Calculations on a free-standing 2D crystal of Al2TeSe with DFT (LDA) yield a computed band gap of 1.53 eV.

As measured, Si0.5Ge0.5 (alloy, amorphous) has an optical gap of 1.43 eV (film, hydrogenated a-Si,Ge:H, about 50 at.% Ge, magnetron sputtered, Tauc plot). Calculations on the (110) surface of zinc-blende SiGe [F-43m] (6.0 Å film, hydrogen-capped) with HSEsol yield a computed band gap of 2.16 eV.

Measurements on MgZnO2 (alloy, P63mc) find a band gap of 4.5 eV (film). Calculations on MgZnO2 [P3m1] with PBE0 yield a computed widest gap near the Fermi level of 4.857 eV and a computed gap between filled and empty levels of 4.857 eV.

Calculations on LaPrZn6Si4 [P6/mmm] with PET-OMat-S (machine-learned potential) yield a formation energy of -0.17 eV/atom.

With DFT-PBE, we obtain for a (10-10)-oriented surface of hcp technetium [P63/mmc] (d_slab = 11.8 Å) (remark: doubtful: it includes the strain energy of another functional's geometry) a surface energy of 2.49 J/m2.

Calculations on a neutral Al vacancy (site 2 of 4) in Al4P3As [Cm] (32-atom cell) with DFT-HSE06 yield a computed widest gap near the Fermi level of 1.291 eV, a computed gap between filled and empty levels of 0.439 eV, a net spin moment of the cell of 3 μB and a largest spin moment on one atom of 0.268 μB.

Calculations on the (010) surface of TiGeSi [Fdd2] (4.3 Å film) with DFT-PBEsol yield a mean distance to the nearest neighbour of 2.482 Å, a distance between the film's outermost nuclei of 2.680 Å and a shortest distance between two atoms of 2.462 Å.

Calculations on a (0001) film of RhPd2 (about 14 Å thick ({111} on the underlying cubic axes)) with DFT-PBE yield a lattice constant a of 2.765 Å, a mean distance to the nearest neighbour of 2.730 Å and a height between the outermost atoms of 11.17 Å.

With PBE+D3(BJ), we obtain for a sheet of VPt3Se8 [P-3m1] (1 layer) a work function of 5.26 eV.

With DFT-PBEsol, we obtain for PtPdZn2 [Cmcm] a volume of 13.8 Å³/atom.

With DFT-PBEsol, we obtain for a (10-10)-oriented surface of WN (tungsten mononitride) [P63mc] (d_slab = 5.0 Å) a surface energy of 1.41 J/m2.

Calculations on the (11-20) surface of Ag2ClBr [R-3m] (7.9 Å film) with HSE06@PBE yield an ionization potential of 6.68 eV.

With GLLB-SC, we obtain for a (110)-oriented surface of zinc-blende SiSn (6.4 Å film with H-terminated surfaces) a computed smallest direct gap of 2.318 eV.

With DFT-PBEsol, we obtain for a neutral Cd-on-Zn antisite defect (site 2 of 3) in MgCdZn3Se5 [Imm2] (periodic cell with 30 atoms) a computed widest gap near the Fermi level of 1.170 eV and a computed gap between filled and empty levels of 1.170 eV.

With PET-OMat-S (machine-learned potential), we obtain for Yb4Se3S [Pm-3m] a transverse speed of sound in a polycrystal of 1.793 km/s and an elastic Debye temperature of 214.7 K.

Calculations on Cl substituting for Te in Cd4Se3Te [P4/mmm] (1 in 4) with MACE-MPA-0 (machine-learned potential) yield a substitution energy of -1.44 eV.

With DFT-PBE, we obtain for Rb2SnBr5Cl [I4mm] a formation energy of -1.34 eV/atom.

With HSE06@PBE, we obtain for a (110)-oriented surface of AlTaO4 (aluminum tantalate) [I41md] (d_slab = 4.6 Å) a computed smallest direct gap of 5.748 eV.

Calculations on ScLaBiFeO6 [R3] with DFT-PBE (remark: not the ground state; doubtful: it includes the strain energy of another functional's geometry) yield a formation energy of -2.34 eV/atom.

With PET-OMat-S (machine-learned potential), we obtain for Ge substituting for Si (5-fold site) in LaIrSi3 [I4mm] (1 in 15) a substitution energy of 0.21 eV.

Calculations on I at the Se position (site 6 of 7) in Ta2W2Se7Te [P1] (1 in every 14 substituted) with r²SCAN+D3(BJ) (remark: doubtful) yield a lattice constant c of 13.71 Å.

Calculations on a neutral missing Se atom (next to 3 Sb and 3 Sc) in ScSb3Se4Te2 [Cm] (relative to the pure elements, supercell of 30 atoms) with PBE+D3(BJ) yield a formation energy of 2.59 eV.

Calculations on Si substituting for Sn in SnGeO4 [Pmn21] (1 in 4) with DFT (LDA) (remark: doubtful: it includes the strain energy of another functional's geometry) yield a substitution energy of -3.34 eV.

With vdW-DF-cx, we obtain for As at the S position in Li5CuO2S [P4/mmm] (1 in every 4 substituted) (remark: doubtful) a net spin moment of the cell of 0.332 μB and a largest spin moment on one atom of 0.170 μB.